* BaSrMo2O8 [Pm, monoclinic], +1.6% equibiaxial strain in (100), other strain components zero: DSH computed band gap 7.6 eV; vs experimental value: BaSrMo2O8 (alloy, I41/a): band gap 4.71 eV (nanostructure, UV-visible absorption)
* Sc2S3 [R-3]: hybrid DFT (HSE06) computed band gap 2.4 eV; vs experimental value: Sc2S3 (Fddd): optical gap 2.53 eV (at an unstated temperature, by diffuse reflectance, on a powder)
* NaYSSe [R3m, rhombohedral]: hybrid DFT (HSE06) computed band gap 2.9 eV
* YHfCu [P4/nmm, tetragonal]: DFT-LDA computed band gap 0.0 eV
* BaPb2S3 [P-3m1, trigonal]: PBE0 computed band gap 2.4 eV
* Sc3InN4 [I4/mmm, tetragonal], 4.5 GPa: evGW@r2SCAN computed band gap 1.9 eV
* LiBaAlSb2 [I-4m2, tetragonal]: WC computed band gap 0.4 eV
* rhombohedral perovskite LaCuO3, -2.4% uniaxial strain parallel to [0001]: AM05 computed band gap 0.0 eV
* Li2TeS [Cm]: GW (G0W0@HSE06) computed band gap 2.2 eV
* Na2TiTeO6 [R3]: M05 computed band gap 5.4 eV
* MgF2 [Pbcn, orthorhombic]: evGW0@r2SCAN computed band gap 12.6 eV; vs experimental value: MgF2 (P42/mnm): optical gap 11.8 eV (single crystal)
* ScVN2 [R-3m, rhombohedral]: hybrid DFT (HSE06) computed band gap 0.0 eV
* Cs2SN2 [R-3m]: DD-RSH-CAM computed band gap 2.8 eV
* Sc2S2Se [Immm, orthorhombic]: hybrid DFT (HSE06) computed band gap 2.1 eV
* thortveitite-type In2Si2O7: hybrid DFT (HSE06) computed band gap 4.7 eV
* stibnite Sb2S3 [Pnma, orthorhombic], +4.5% equibiaxial strain in (001), other strain components zero: r2SCAN+D4 computed band gap 1.4 eV; vs experimental value: unstrained Sb2S3 (antimonite, Pnma): band gap 1.7 eV